First-principles data

According to DFT-PBE, a nanosheet of Cu₂Sb₂Se₅ has a calculated VBM–CBM gap of 0.0 eV.
According to PET-OMat-S (machine-learned potential), scandium nickel tin sulfide (Sc₂Ni₂SnS) [R3m, No. 160] (+1% (0001) biaxial strain) has a strain energy of 2.153 meV/atom and a mean in-plane normal stress in the tension-positive convention of 1.893 GPa.
At the DFT-r2SCAN level, In₇P₂As₅ [R3m, No. 160] shows a unit cell dimension a of 4.278 Å, a c lattice constant of 73.36 Å, a mass density of 5.313 g/cc and an average nearest-neighbour interatomic distance of 2.606 Å.
According to DFT-PBEsol, a nanosheet of W₂Se₃Te (+2.25% in-plane uniaxial strain perpendicular to the shortest lattice vector) (remark: doubtful) has an ionization potential of 5.3 eV.
According to PET-MAD-S 1.6+D3(BJ) (machine-learned potential), In₇GaTeSe₇ [P3m1, No. 156] ([112̄0]–[11̄00] shear strain: +4.5%) has a strain energy of 4.375 meV/atom and a shear stress of 1.044 GPa.
According to DFT-PBE, MgMnOTe [Pm] has a volume of 17 Å³/atom.
In experiments on ZrO2 (Pca21), the volume is 11.28 Å³/atom (diffraction). According to SevenNet-l3i5 (machine-learned potential), ZrO2 [Pca21] has a volume of 12 Å³/atom.
At the GFN1-xTB (tight binding) level, NbMoS₂Se₂ [P3m1, No. 156] (-2.4% (0001) biaxial strain) shows a DOS near EF (about ±0.2 eV) of 0.735 states/eV per atom, a strain energy of 9.493 meV/atom and a mean in-plane normal stress in the tension-positive convention of -3.787 GPa.
According to EAM (force field), CoCuAl₂ intermetallic [P4/mmm, No. 123] (pressurized to 2 GPa) (remark: without LO-TO splitting) has a highest Γ-point phonon frequency of 288 1/cm.
According to PET-OMat-S+D3(BJ) (machine-learned potential), CsRbCa2I6 [P4/mmm] has a G_Hill of 9.14 GPa, a VRH Young's modulus of 23.30 GPa, an elastic constant C11 of 38.93 GPa, an elastic constant C12 of 6.51 GPa, an elastic constant C13 of 6.20 GPa and an elastic constant C33 of 39.17 GPa.
According to GW (G0W0 from LDA), hafnium zirconium oxide (HfZrO₄) [Cmmm, No. 65] (pressurized to 8 GPa) has a calculated VBM–CBM gap of 5.6 eV.
At the DFT (LDA) level, AgBF4 [Cmcm] (remark: doubtful) shows a hole conductivity effective mass (directional harmonic mean) of 4.282 m₀.
According to DFT-PBEsol, HfMoNb2N4 [Pmm2] has a calculated VBM–CBM gap of 0.0 eV.
At the DFT-PBEsol level, rubidium gallium vanadium fluoride (Rb₄GaVF₁₂) [P3̄m1, No. 164] (+1.5% [0001] uniaxial strain) (remark: without LO-TO splitting) shows a highest Γ-point phonon frequency of 688 1/cm.
At the DFT-PBE level, a nanosheet of Hf₂SSe₂Te (fixed Pt₂SSe₂Te cell) (remark: doubtful) shows an electron work function of 4.9 eV.
According to PBE+D3(BJ), B2 CaTl ([001]–[110] shear strain: +3.38%) has a lowest q = 0 optical phonon frequency ν_opt (minus sign if imaginary) of 128.3 1/cm.